First-principles data

* B2 ScAl (Pm3̄m, no. 221): r2SCAN bulk modulus K 81 GPa
* HfZr2TiO8 (I-4), +2% uniaxial strain along [110]: MACE-MPA-0 (machine-learned potential) ΔE vs. the undeformed cell -1.247 meV/atom, tension-positive uniaxial stress -1.089 GPa
* tetragonal Li₂TaVO₆ (P4/m, no. 83): HSE06 calculated minimum direct band gap 2.092 eV
* ε-iron monosilicide: SevenNet-0 (machine-learned potential) (remark: without LO-TO splitting) highest optical phonon frequency at Γ 401 1/cm [experiment: highest zone-centre phonon 436 cm⁻¹ (cubic B20, Raman scattering)]